{"formula": "AlB2N2P", "sg": "Imm2", "xc": "PBEsol", "cell volume per atom [Å3/atom]": 9.0}
{"formula": "monoclinic ordered Sn0.25Si0.75S2", "sg": "C2", "xc": "PBEsol", "hole conductivity effective mass (directional harmonic mean) [m₀]": 0.797}
{"formula": "Sr2Sb2O7", "sg": "C2/m", "xc": "r2SCAN", "hole conductivity effective mass (directional harmonic mean) [m₀]": 2.173}
{"formula": "GeSb2Te4", "sg": "R3m", "case": "+0.75% shear strain between [1-100] and [0001]", "xc": "LDA", "E_strained − E_unstrained [meV atom⁻¹]": 0.101, "shear component of the stress tensor [GPa]": 0.149}
{"formula": "LuVN2", "sg": "P63/mmc", "xc": "PET-OMAD-S (machine-learned potential)", "bulk elastic modulus [GPa]": 245}
{"formula": "tetragonal Cu5Pd2Pt7W2", "sg": "I-42m", "xc": "r2SCAN", "E_form [eV atom⁻¹]": -0.11}
{"formula": "triclinic AgAuLa2O4", "sg": "P-1", "case": "-1% uniaxial deformation along [010]", "xc": "PBEsol+D3(BJ)", "remark": "doubtful", "hole conductivity effective mass (directional harmonic mean) [m₀]": 0.870}
{"formula": "InTaO4", "sg": "Cmcm", "xc": "PET-OMat-S (machine-learned potential)", "bulk elastic modulus [GPa]": 69, "experiment": "InTaO4 (P2/c): bulk modulus = 179 GPa (powder, X-ray diffraction under pressure)"}
{"formula": "triclinic C20H14N2", "sg": "P-1", "xc": "DD-RSH-CAM", "theoretical E_gap [eV]": 3.90}
{"formula": "triclinic CH7Ga3O", "sg": "P-1", "xc": "rVV10", "cell volume per atom [Å3/atom]": 14.5}
{"formula": "VWZn", "sg": "P3m1", "case": "-1% biaxial strain in the (11-20) plane", "xc": "r2SCAN", "cell volume per atom [Å3/atom]": 14.2}
{"formula": "HgB2C8N8", "sg": "P-3m1", "xc": "DD-r2SCANH", "theoretical E_gap [eV]": 8.71}